{"formula": "wurtzite cadmium(II) selenide", "case": "(11-20) surface, 6.5-Å-thick slab", "xc": "DFT-PBE", "computed minimum direct band gap [eV]": 1.817, "measured": "bulk CdSe (P63mc): band gap = 1.74 eV (300 K)"}
{"formula": "germanium (Ge)", "sg": "Ia-3, No. 206", "case": "(110) surface, H-capped slab of thickness 9.8 Å", "xc": "optB86b-vdW", "remark": "doubtful: the gap is so narrow that the bands may be crossed or inverted", "computed minimum direct band gap [eV]": 0.032}
{"formula": "antifluorite Li2Se", "sg": "Fm-3m", "xc": "MS2", "computed minimum direct band gap [eV]": 4.151}
{"formula": "SnMgO2", "sg": "P2_1/m, No. 11", "case": "(010) surface, 3.5-Å-thick slab", "xc": "HSE06@PBE", "computed minimum direct band gap [eV]": 2.824}
{"formula": "In3GaTe2Se2", "sg": "C2, No. 5", "case": "(100) surface, 8.1-Å-thick slab", "xc": "DFT-HSE06", "remark": "doubtful: the cells may differ in a second way, such as a distortion that only some of them made, so their differences needn't come from the stated change", "computed minimum direct band gap [eV]": 1.482}
{"formula": "molybdic anhydride-II", "xc": "HSE06@PBE", "computed minimum direct band gap [eV]": 4.285, "measured": "MoO3 (orthorhombic alpha-MoO3, Pnma): smallest direct gap = 3.2 eV (nanostructure, diffuse reflectance spectroscopy)"}
{"formula": "indium(II) sulfide (InS)", "sg": "P6_3/mmc, No. 194", "case": "two-dimensional (2D) nanosheet, number of layers: 1", "xc": "HSE06@PBE", "computed minimum direct band gap [eV]": 2.795, "measured": "bulk InS (Pnnm): smallest direct gap = 2.44 eV (single crystal, 300 K, optical measurements)"}
{"formula": "zinc blende gallium monophosphide", "sg": "F-43m, No. 216", "case": "(110) surface, 13.5-Å-thick slab", "xc": "PBE0@PBE", "computed minimum direct band gap [eV]": 3.084, "measured": "bulk GaP (F-43m): smallest direct gap = 2.78 eV (298 K, at zone centre)"}